formula	space group	method	remark	result	experiment
Y$_2$ZnS$_4$	#62	r2SCAN	-	highest phonon frequency 377 cm-1; highest longitudinal phonon frequency at gamma 377 cm-1; mean phonon frequency 195 cm-1; Debye temperature of the mean phonon frequency 374 K; widest phonon gap 0 cm-1; zero point energy 36.3 meV/atom	-
Na$_5$Sn$_2$	#166	r2SCAN	-	highest phonon frequency 188 cm-1; mean phonon frequency 113 cm-1; Debye temperature of the mean phonon frequency 217 K; widest phonon gap 0 cm-1; zero point energy 21.0 meV/atom; isochoric specific heat at 298 K 0.481 J/(g K)	-
Cu$_3$TaTe$_3$S	#160	r2SCAN+rVV10	-	highest phonon frequency 404 cm-1; highest longitudinal phonon frequency at gamma 404 cm-1; mean phonon frequency 150 cm-1; Debye temperature of the mean phonon frequency 289 K; widest phonon gap 137 cm-1; zero point energy 28.0 meV/atom	-
Tb$_3$ONSe$_2$	#12	r2SCAN	-	highest phonon frequency 671 cm-1; highest longitudinal phonon frequency at gamma 670 cm-1; mean phonon frequency 222 cm-1; Debye temperature of the mean phonon frequency 427 K; widest phonon gap 102 cm-1; zero point energy 41.4 meV/atom	-
CoMn$_2$S$_4$	#12	r2SCAN	-	highest phonon frequency 340 cm-1; mean phonon frequency 198 cm-1; Debye temperature of the mean phonon frequency 380 K; widest phonon gap 0 cm-1; zero point energy 36.8 meV/atom; isochoric specific heat at 298 K 0.540 J/(g K)	-
La$_2$YScO$_6$	#14	r2SCAN	-	highest phonon frequency 634 cm-1; mean phonon frequency 292 cm-1; Debye temperature of the mean phonon frequency 561 K; widest phonon gap 56 cm-1; zero point energy 54.4 meV/atom; isochoric specific heat at 298 K 0.407 J/(g K)	-
hexagonal chromium disilicide	-	r2SCAN	-	highest phonon frequency 528 cm-1; highest longitudinal phonon frequency at gamma 512 cm-1; mean phonon frequency 334 cm-1; Debye temperature of the mean phonon frequency 641 K; widest phonon gap 0 cm-1; zero point energy 62.1 meV/atom	Debye temperature 793 K (single crystal, from elastic constants, from the single-crystal elastic constants of Nakamura)
monoclinic Ba₄TeSeI₂	P2/m	r2SCAN+rVV10	-	highest phonon frequency 134 cm-1; mean phonon frequency 85 cm-1; Debye temperature of the mean phonon frequency 163 K; widest phonon gap 0 cm-1; zero point energy 15.8 meV/atom; isochoric specific heat at 298 K 0.195 J/(g K)	-
LiCaAlN$_2$	#14	r2SCAN	-	highest phonon frequency 773 cm-1; highest longitudinal phonon frequency at gamma 773 cm-1; mean phonon frequency 418 cm-1; Debye temperature of the mean phonon frequency 802 K; widest phonon gap 0 cm-1; zero point energy 77.7 meV/atom	-
Cr$_2$Al	#139	r2SCAN	may be too low, without LO-TO splitting	highest phonon frequency 380 cm-1	-
ordered Sr$_{0.5}$Ca$_{0.5}$As	#189	r2SCAN+rVV10	-	highest phonon frequency 249 cm-1; mean phonon frequency 143 cm-1; Debye temperature of the mean phonon frequency 274 K; widest phonon gap 0 cm-1; zero point energy 26.5 meV/atom; isochoric specific heat at 298 K 0.344 J/(g K)	-
C$_2$H$_3$KS$_3$	#14	r2SCAN+rVV10	-	highest phonon frequency 3121 cm-1; mean phonon frequency 775 cm-1; Debye temperature of the mean phonon frequency 1487 K; widest phonon gap 1558 cm-1; zero point energy 144.1 meV/atom; isochoric specific heat at 298 K 0.819 J/(g K)	-
bismuth scandate	#148	r2SCAN	-	highest phonon frequency 629 cm-1; highest longitudinal phonon frequency at gamma 629 cm-1; mean phonon frequency 290 cm-1; Debye temperature of the mean phonon frequency 556 K; widest phonon gap 0 cm-1; zero point energy 53.9 meV/atom	-
Cs$_3$InO$_3$	#14	r2SCAN+rVV10	-	highest phonon frequency 578 cm-1; highest longitudinal phonon frequency at gamma 577 cm-1; mean phonon frequency 183 cm-1; Debye temperature of the mean phonon frequency 351 K; widest phonon gap 116 cm-1; zero point energy 34.0 meV/atom	-
LaScSi	#139	r2SCAN	-	highest phonon frequency 268 cm-1; mean phonon frequency 161 cm-1; Debye temperature of the mean phonon frequency 309 K; widest phonon gap 0 cm-1; zero point energy 29.9 meV/atom; isochoric specific heat at 298 K 0.333 J/(g K)	-
Ba2Cu2O5	Pna21	r2SCAN	-	highest phonon frequency 684 cm-1; highest longitudinal phonon frequency at gamma 684 cm-1; mean phonon frequency 305 cm-1; Debye temperature of the mean phonon frequency 586 K; widest phonon gap 58 cm-1; zero point energy 56.8 meV/atom	-
junitoite (CaZn$_2$Si$_2$O$_7$·H$_2$O)	-	r2SCAN	-	highest phonon frequency 3499 cm-1; highest longitudinal phonon frequency at gamma 3499 cm-1; mean phonon frequency 600 cm-1; Debye temperature of the mean phonon frequency 1152 K; widest phonon gap 1762 cm-1; zero point energy 111.6 meV/atom	-
wurtzite-derived zinc titanium nitride	-	r2SCAN	-	highest phonon frequency 821 cm-1; highest longitudinal phonon frequency at gamma 821 cm-1; mean phonon frequency 389 cm-1; Debye temperature of the mean phonon frequency 746 K; widest phonon gap 63 cm-1; zero point energy 72.3 meV/atom	-
Mg6ZnCoO8	P4/mmm	r2SCAN+U	-	highest phonon frequency 688 cm-1; highest longitudinal phonon frequency at gamma 678 cm-1; mean phonon frequency 370 cm-1; Debye temperature of the mean phonon frequency 710 K; widest phonon gap 0 cm-1; zero point energy 68.8 meV/atom	-
MgZrWO$_6$	#102	r2SCAN	-	highest phonon frequency 877 cm-1; mean phonon frequency 378 cm-1; Debye temperature of the mean phonon frequency 725 K; widest phonon gap 68 cm-1; zero point energy 70.3 meV/atom; isochoric specific heat at 298 K 0.424 J/(g K)	-
MnFe$_3$O$_5$	#63	r2SCAN+U	-	highest phonon frequency 635 cm-1; mean phonon frequency 320 cm-1; Debye temperature of the mean phonon frequency 615 K; widest phonon gap 0 cm-1; zero point energy 59.6 meV/atom; isochoric specific heat at 298 K 0.598 J/(g K)	-
Ag(XeF$_2$)$_2$(PF$_6$)	#140	r2SCAN+rVV10	-	highest phonon frequency 853 cm-1; highest longitudinal phonon frequency at gamma 838 cm-1; mean phonon frequency 293 cm-1; Debye temperature of the mean phonon frequency 562 K; widest phonon gap 156 cm-1; zero point energy 54.5 meV/atom	-
SrNi$_2$As$_2$	#139	r2SCAN	-	highest phonon frequency 240 cm-1; mean phonon frequency 145 cm-1; Debye temperature of the mean phonon frequency 279 K; widest phonon gap 0 cm-1; zero point energy 27.0 meV/atom; isochoric specific heat at 298 K 0.335 J/(g K)	Debye temperature 244 K (ThCr2Si2-type tetragonal, single crystal, calorimetric, specific heat)
NaC$_2$O$_2$	#14	r2SCAN	-	highest phonon frequency 1827 cm-1; mean phonon frequency 587 cm-1; Debye temperature of the mean phonon frequency 1127 K; widest phonon gap 398 cm-1; zero point energy 109.2 meV/atom; isochoric specific heat at 298 K 0.972 J/(g K)	-
WPO$_5$	#19	r2SCAN+U	-	highest phonon frequency 1267 cm-1; highest longitudinal phonon frequency at gamma 1266 cm-1; mean phonon frequency 475 cm-1; Debye temperature of the mean phonon frequency 912 K; widest phonon gap 145 cm-1; zero point energy 88.4 meV/atom	-
AgFe$_3$(SO$_4$)$_2$(OH)$_6$	#166	r2SCAN+U	-	highest phonon frequency 3599 cm-1; highest longitudinal phonon frequency at gamma 3593 cm-1; mean phonon frequency 722 cm-1; Debye temperature of the mean phonon frequency 1385 K; widest phonon gap 2304 cm-1; zero point energy 134.3 meV/atom	-
ZnMnGa$_4$Se$_8$	#5	r2SCAN+rVV10	-	highest phonon frequency 273 cm-1; highest longitudinal phonon frequency at gamma 271 cm-1; mean phonon frequency 161 cm-1; Debye temperature of the mean phonon frequency 308 K; widest phonon gap 0 cm-1; zero point energy 29.9 meV/atom	-
NiV$_3$O$_8$	#5	r2SCAN+U	-	highest phonon frequency 1006 cm-1; highest longitudinal phonon frequency at gamma 1000 cm-1	-
Zn$_3$Mn$_9$O$_{16}$	#115	r2SCAN+U	-	highest phonon frequency 699 cm-1; highest longitudinal phonon frequency at gamma 687 cm-1; mean phonon frequency 361 cm-1; Debye temperature of the mean phonon frequency 693 K; widest phonon gap 0 cm-1; zero point energy 67.2 meV/atom	-
Cu$_3$CdTi$_4$O$_{12}$	#204	r2SCAN	-	highest phonon frequency 762 cm-1; mean phonon frequency 345 cm-1; Debye temperature of the mean phonon frequency 662 K; widest phonon gap 108 cm-1; zero point energy 64.2 meV/atom; isochoric specific heat at 298 K 0.565 J/(g K)	-
Mn$_3$AlTe$_6$	#6	r2SCAN+rVV10	-	highest phonon frequency 334 cm-1; mean phonon frequency 129 cm-1; Debye temperature of the mean phonon frequency 247 K; widest phonon gap 65 cm-1; zero point energy 23.9 meV/atom; isochoric specific heat at 298 K 0.250 J/(g K)	-
Sr2Co(BO3)2	C2/m	r2SCAN+U	-	highest phonon frequency 1372 cm-1; highest longitudinal phonon frequency at gamma 1372 cm-1; mean phonon frequency 460 cm-1; Debye temperature of the mean phonon frequency 883 K; widest phonon gap 230 cm-1; zero point energy 85.6 meV/atom	-